Computed values

Task: estimate the r2SCAN meta-GGA result for Au1 Ga1 O1 Sc4 (space group Cmcm).
Answer: electric field gradient (EFG) Vzz at gallium nuclei 0.44 ×10²¹ V/m², asymmetry parameter η of the Ga EFG tensor 0.93, magnitude of e²qQ/h at the Ga site 1.80 MHz, maximum gallium nuclear quadrupole resonance (NQR) frequency 1.02 MHz, electric field gradient (EFG) Vzz at oxygen nuclei 2.80 ×10²¹ V/m² and asymmetry parameter η of the O EFG tensor 0.02

Q: What does r2SCAN meta-GGA give for Sr3NiIn3Ge2 (space group P-62m)?
A: The electric field gradient (EFG) Vzz at strontium nuclei is -2.07 ×10²¹ V/m², the asymmetry parameter η of the Sr EFG tensor is 0.87, the magnitude of e²qQ/h at the Sr site is 15.3 MHz, the maximum strontium nuclear quadrupole resonance (NQR) frequency is 2.38 MHz, the electric field gradient (EFG) Vzz at nickel nuclei is 3.47 ×10²¹ V/m² and the asymmetry parameter η of the Ni EFG tensor is 0.00.

Task: estimate the r2SCAN meta-GGA result for Li2 Pu1 Sc1 Se4 (space group P2/m).
Answer: electric field gradient (EFG) Vzz at scandium nuclei -0.62 ×10²¹ V/m², asymmetry parameter η of the Sc EFG tensor 0.80, magnitude of e²qQ/h at the Sc site 3.32 MHz and maximum scandium nuclear quadrupole resonance (NQR) frequency 0.663 MHz

Q: What does r2SCAN+rVV10 give for C8H24Cl2N2Si4 (space group P2_1/c)?
A: The electric field gradient (EFG) Vzz at nitrogen nuclei is -3.69 ×10²¹ V/m², the asymmetry parameter η of the N EFG tensor is 0.01, the magnitude of e²qQ/h at the N site is 1.82 MHz, the maximum nitrogen nuclear quadrupole resonance (NQR) frequency is 1.37 MHz, the electric field gradient (EFG) Vzz at chlorine nuclei is 16.1 ×10²¹ V/m² and the asymmetry parameter η of the Cl EFG tensor is 0.01.

Q: What does r2SCAN+U give for Rb2Co[B6O7(OH)6]2·4H2O (space group P-1)?
A: The electric field gradient (EFG) Vzz at rubidium nuclei is 2.21 ×10²¹ V/m², the asymmetry parameter η of the Rb EFG tensor is 0.86, the magnitude of e²qQ/h at the Rb site is 7.13 MHz, the maximum rubidium nuclear quadrupole resonance (NQR) frequency is 3.98 MHz, the electric field gradient (EFG) Vzz at cobalt nuclei is -10.5 ×10²¹ V/m² and the asymmetry parameter η of the Co EFG tensor is 0.81.

Task: estimate the r2SCAN+rVV10 result for Y3SnTe2 (space group C2/c).
Answer: electric field gradient (EFG) Vzz at tin nuclei -1.86 ×10²¹ V/m² and asymmetry parameter η of the Sn EFG tensor 0.17

Q: What does r2SCAN meta-GGA give for Ag4 Zn3 Zr2 (space group Fmmm)?
A: The electric field gradient (EFG) Vzz at zirconium nuclei is 2.99 ×10²¹ V/m², the asymmetry parameter η of the Zr EFG tensor is 0.95, the magnitude of e²qQ/h at the Zr site is 12.7 MHz, the maximum zirconium nuclear quadrupole resonance (NQR) frequency is 3.39 MHz, the electric field gradient (EFG) Vzz at silver nuclei is 5.14 ×10²¹ V/m² and the asymmetry parameter η of the Ag EFG tensor is 0.69.

Task: estimate the r2SCAN+rVV10 result for La1 Na1 Se2 (space group R-3m).
Answer: electric field gradient (EFG) Vzz at sodium nuclei 0.038 ×10²¹ V/m², asymmetry parameter η of the Na EFG tensor 0.00, magnitude of e²qQ/h at the Na site 0.096 MHz, maximum sodium nuclear quadrupole resonance (NQR) frequency 0.048 MHz, electric field gradient (EFG) Vzz at lanthanum nuclei 3.33 ×10²¹ V/m² and asymmetry parameter η of the La EFG tensor 0.00

Q: What does r2SCAN meta-GGA give for beta-lithium gallate?
A: The electric field gradient (EFG) Vzz at lithium nuclei is -0.043 ×10²¹ V/m², the asymmetry parameter η of the Li EFG tensor is 0.50, the magnitude of e²qQ/h at the Li site is 0.042 MHz, the maximum lithium nuclear quadrupole resonance (NQR) frequency is 0.022 MHz, the electric field gradient (EFG) Vzz at gallium nuclei is -1.26 ×10²¹ V/m² and the asymmetry parameter η of the Ga EFG tensor is 0.29.
Experimentally, LiGaO2 (Pna21) has a field gradient asymmetry of 0.37 (for Ga, by solid-state NMR, on a powder).

Q: What does r2SCAN+rVV10 give for As3 La1 S6 (space group P2_1/m)?
A: The electric field gradient (EFG) Vzz at lanthanum nuclei is -5.59 ×10²¹ V/m², the asymmetry parameter η of the La EFG tensor is 0.99, the magnitude of e²qQ/h at the La site is 27.8 MHz and the maximum lanthanum nuclear quadrupole resonance (NQR) frequency is 5.33 MHz.

Task: estimate the r2SCAN meta-GGA result for Ca1 Cu1 Mg1 (space group P2_1/c).
Answer: electric field gradient (EFG) Vzz at calcium nuclei -1.78 ×10²¹ V/m², asymmetry parameter η of the Ca EFG tensor 0.83, magnitude of e²qQ/h at the Ca site 1.75 MHz, maximum calcium nuclear quadrupole resonance (NQR) frequency 0.348 MHz, electric field gradient (EFG) Vzz at magnesium nuclei 1.02 ×10²¹ V/m² and asymmetry parameter η of the Mg EFG tensor 0.81

Task: estimate the r2SCAN+rVV10 result for Ca1 I8 Na3 Tl3 (space group R-3m).
Answer: electric field gradient (EFG) Vzz at sodium nuclei 0.062 ×10²¹ V/m², asymmetry parameter η of the Na EFG tensor 0.13, magnitude of e²qQ/h at the Na site 0.157 MHz, maximum sodium nuclear quadrupole resonance (NQR) frequency 0.079 MHz, electric field gradient (EFG) Vzz at thallium nuclei -4.21 ×10²¹ V/m² and asymmetry parameter η of the Tl EFG tensor 0.23

Q: What does r2SCAN+U+rVV10 give for Tl2AgMnBr5 (space group Cmc21)?
A: The electric field gradient (EFG) Vzz at silver nuclei is 8.69 ×10²¹ V/m², the asymmetry parameter η of the Ag EFG tensor is 0.73, the electric field gradient (EFG) Vzz at manganese nuclei is 1.19 ×10²¹ V/m², the asymmetry parameter η of the Mn EFG tensor is 0.26, the magnitude of e²qQ/h at the Mn site is 9.51 MHz and the maximum manganese nuclear quadrupole resonance (NQR) frequency is 2.81 MHz.

Q: What does r2SCAN+rVV10 give for Br2 Ce1 I4 K2 (space group C2/m)?
A: The electric field gradient (EFG) Vzz at potassium nuclei is -1.04 ×10²¹ V/m², the asymmetry parameter η of the K EFG tensor is 0.14, the magnitude of e²qQ/h at the K site is 1.52 MHz, the maximum potassium nuclear quadrupole resonance (NQR) frequency is 0.762 MHz, the electric field gradient (EFG) Vzz at cerium nuclei is -6.03 ×10²¹ V/m² and the asymmetry parameter η of the Ce EFG tensor is 0.39.

Task: estimate the r2SCAN+U+rVV10 result for iron tetrachloride (space group Cmmm).
Answer: electric field gradient (EFG) Vzz at iron nuclei -2.58 ×10²¹ V/m² and asymmetry parameter η of the Fe EFG tensor 0.27

Q: What does r2SCAN meta-GGA give for O11 Sr1 Ta4 (space group P6_322)?
A: The electric field gradient (EFG) Vzz at strontium nuclei is -1.09 ×10²¹ V/m², the asymmetry parameter η of the Sr EFG tensor is 0.00, the magnitude of e²qQ/h at the Sr site is 8.04 MHz and the maximum strontium nuclear quadrupole resonance (NQR) frequency is 1.34 MHz.

Q: What does r2SCAN+rVV10 give for Ba1 Se4 Ta1 Tl1 (space group P2_1/m)?
A: The electric field gradient (EFG) Vzz at thallium nuclei is -1.94 ×10²¹ V/m², the asymmetry parameter η of the Tl EFG tensor is 0.56, the electric field gradient (EFG) Vzz at barium nuclei is -5.16 ×10²¹ V/m², the asymmetry parameter η of the Ba EFG tensor is 0.91, the magnitude of e²qQ/h at the Ba site is 29.4 MHz and the maximum barium nuclear quadrupole resonance (NQR) frequency is 16.6 MHz.

Q: What does r2SCAN+rVV10 give for MgSn2Se4 (space group C2)?
A: The electric field gradient (EFG) Vzz at magnesium nuclei is -1.45 ×10²¹ V/m², the asymmetry parameter η of the Mg EFG tensor is 0.75, the magnitude of e²qQ/h at the Mg site is 6.97 MHz and the maximum magnesium nuclear quadrupole resonance (NQR) frequency is 1.92 MHz.

Q: What does r2SCAN meta-GGA give for Cu1 Hf1 Si1 (space group I4/mmm)?
A: The electric field gradient (EFG) Vzz at hafnium nuclei is -0.62 ×10²¹ V/m², the asymmetry parameter η of the Hf EFG tensor is 0.00, the magnitude of e²qQ/h at the Hf site is 50.5 MHz, the maximum hafnium nuclear quadrupole resonance (NQR) frequency is 10.8 MHz, the electric field gradient (EFG) Vzz at copper nuclei is 1.61 ×10²¹ V/m² and the asymmetry parameter η of the Cu EFG tensor is 0.66.

Q: What does r2SCAN meta-GGA give for Y5AgAl2 (space group I4/mcm)?
A: The electric field gradient (EFG) Vzz at silver nuclei is -2.50 ×10²¹ V/m², the asymmetry parameter η of the Ag EFG tensor is 0.00, the electric field gradient (EFG) Vzz at aluminum nuclei is 0.71 ×10²¹ V/m², the asymmetry parameter η of the Al EFG tensor is 0.85, the magnitude of e²qQ/h at the Al site is 2.50 MHz and the maximum aluminum nuclear quadrupole resonance (NQR) frequency is 0.678 MHz.

Task: estimate the r2SCAN meta-GGA result for Al9 Ni1 Sr1 (space group P6_3/mmc).
Answer: electric field gradient (EFG) Vzz at strontium nuclei -1.43 ×10²¹ V/m², asymmetry parameter η of the Sr EFG tensor 0.00, magnitude of e²qQ/h at the Sr site 10.5 MHz and maximum strontium nuclear quadrupole resonance (NQR) frequency 1.75 MHz

Task: estimate the r2SCAN meta-GGA result for O9 Ta2 Zn4 (space group P-3c1).
Answer: electric field gradient (EFG) Vzz at tantalum nuclei 15.8 ×10²¹ V/m², asymmetry parameter η of the Ta EFG tensor 0.00, magnitude of e²qQ/h at the Ta site 1207 MHz and maximum tantalum nuclear quadrupole resonance (NQR) frequency 259 MHz

Task: estimate the r2SCAN meta-GGA result for monoclinic lithium cesium sulfate.
Answer: electric field gradient (EFG) Vzz at cesium nuclei 1.27 ×10²¹ V/m², asymmetry parameter η of the Cs EFG tensor 0.81, magnitude of e²qQ/h at the Cs site 0.105 MHz, maximum cesium nuclear quadrupole resonance (NQR) frequency 0.021 MHz, electric field gradient (EFG) Vzz at lithium nuclei 0.041 ×10²¹ V/m² and asymmetry parameter η of the Li EFG tensor 0.80

Task: estimate the r2SCAN meta-GGA result for Co2Pd3 (space group R-3m).
Answer: electric field gradient (EFG) Vzz at cobalt nuclei -2.92 ×10²¹ V/m², asymmetry parameter η of the Co EFG tensor 0.00, magnitude of e²qQ/h at the Co site 29.7 MHz and maximum cobalt nuclear quadrupole resonance (NQR) frequency 6.36 MHz